Computed values

Ti8Si5C (I-4) by r²SCAN+D3(BJ) → theoretical band gap E_g 0.00 eV
monoclinic Ca3 Ge1 O8 Sr3 (#12) by DFT-PBEsol (remark: without LO-TO splitting) → highest-frequency Γ mode without LO–TO splitting 530 cm-1
monoclinic bismuth tribromide (#12) by rVV10 (remark: without LO-TO splitting) → highest-frequency Γ mode without LO–TO splitting 158 cm-1
HfGe (Pnma) by SCAN → theoretical band gap E_g 0.00 eV [lab value: band gap = 0 eV (metallic, no gap)]
BiSbTe2I2 (Pm) by rVV10 → formation energy -0.48 eV per atom
rhombohedral Nb2 O8 Pb3 (#166) by MACE-MPA-0 (machine-learned potential) → atomic volume 17.0 Å3/atom
skippenite (Bi2Se2Te) (R-3m), -0.75% biaxial strain in the (0001) plane by SCAN+rVV10 → atomic volume 30.4 Å3/atom [lab value: unstrained Bi2Se2Te (R-3m): volume = 29.43 Å³/atom (diffraction)]
rhombohedral Mg4 Se1 Te3 (#160) by N12 → theoretical band gap E_g 1.93 eV